First-principles data

crystal, symmetry, case, theory, remark, result, lab value
hexagonal BaRh3B2, P6/mmm, -2% isotropic strain within the (0001) plane, SevenNet-0 (machine-learned potential), -, V/N 14.3 Å^3/atom, -
TaIrGe, F-43m, -, PBEsol on HSE06 bands + SOC, -, "isotropic average of the electron mobility at T = 300 K 527.2 cm²/(V s); hole mobility at 300 K averaged over x, y and z 107.8 cm²/(V s)", -
hexagonal Mo3Co2Ni, P-6m2, with the lattice vectors of Mo3Ru2Ni, DFT-LDA, -, density of electronic states g(E) within roughly 0.2 eV on either side of the Fermi level 1.133 states/eV per atom; spin polarization around the Fermi energy -7.59 %; highest spin magnetic moment among all atomic sites 0.575 μ_B, -
rhombohedral InGaPAs, R3m, -, PBEsol+D3(BJ), doubtful: it includes the strain energy of another functional's geometry, E_form -0.18 eV/atom, -
Heusler ZrNi2Ga, Fm-3m, -, HSE, -, calculated VBM–CBM gap 0.00 eV, "band gap 0 eV (a metal, no gap)"
orthorhombic Cs4Mg2Pb2As3P, Fmm2, -, HSE, -, V/N 34.7 Å^3/atom, -
monoclinic RbFeSe2, C2/c, -0.8% isotropic strain within the (010) plane, GGA-PBEsol, -, net magnetization 0.00 μB per atom, -
Ca2LaNi, P4mm, -, DFT-LDA, -, E_form -0.07 eV/atom, -
Cs2NaFeCl6 double perovskite, Fm-3m, -, DFT-LDA, -, net magnetization 0.50 μB per atom, -
tetragonal Pt2CdCu, P4mm, with the lattice vectors of Pt2AuCu, GGA-PBEsol, doubtful, phonon resistivity ρ_ph parallel to c at T = 300 K 7.021 μΩ cm, -
hexagonal-diamond germanium, P6_3/mmc, "+3% shear, axes [0001] and [11-20]", B1WC, doubtful: the gap is so narrow that the bands may be crossed or inverted, calculated lowest direct band-gap energy E_dir 0.113 eV, -
tetragonal CaIr2Ge2, I4/mmm, -, DFT-LDA, without LO-TO splitting, highest Γ-point phonon frequency 305 1/cm, -